DFT results

compound, symmetry, system, theory, result, experiment
In2GaAs3, #156, -, SevenNet-0 (machine-learned potential), bulk modulus 46 GPa, -
TiHf2NbSi4, #47, -0.8% biaxial strain in the (100) plane, DFT (PBEsol), atomic volume 15.8 Å3/atom, -
CdCoO2, #47, -, DFT (PBE), a-axis length 3.219 Å; length of lattice vector b 3.266 Å; c lattice constant 4.538 Å; crystal density 7.079 g/cc; ⟨dNN⟩ 2.269 Å; min. O–1NN distance 2.269 Å, -
ordered Mo0.5W0.5N, #164, -, PW91, computed band gap Eg 0.00 eV, -
Sc4IrPtGa2, #166, -1.6% biaxial strain in the (0001) plane, AM05, density of states within about 0.2 eV of the Fermi energy 0.500 states/eV per atom, -
Ba4Bi2O, I4/mmm, -, DFT-LDA, bulk modulus 42 GPa, -
In3AlGa2P6, #157, -, PBE+D4, effective mass of electrons 0.13 m0, -
ε-bismuth sesquioxide, #56, +1% biaxial strain in the (100) plane, CHGNet 0.3.0 (machine-learned potential), atomic volume 17.5 Å3/atom, "unstrained Bi2O3 (Pccn): volume 17.62 Å³/atom (293 K, diffraction)"
HfSiO4, I41md, -, DFT (PBE), effective mass of electrons 0.48 m0, -
ordered GaSe0.5S0.5, #164, P-3m1 order with 0% unlike pairs, PBE+D3(BJ), ΔE relative to the P-6m2 configuration -0.197 meV atom⁻¹, -
cobalt metal, #225, -, DFT (PBEsol), density of states within about 0.2 eV of the Fermi energy 1.119 states/eV per atom; mean carrier speed at the Fermi energy 3.872 10⁵ m/s; spin polarization near EF -73.21 %; shear modulus (VRH average) 118.9 GPa; polycrystalline Young's modulus (Hill) 306.0 GPa; single-crystal elastic constant C11 335.9 GPa, "Young's modulus 199.7 GPa (β (fcc), 298 K), C11 225 GPa (298 K); Co (ε, hcp, P63/mmc): shear modulus 77.3 GPa"
MgZn2Te3, #8, -, PET-MAD-S 1.6 (machine-learned potential), atomic volume 30.2 Å3/atom, -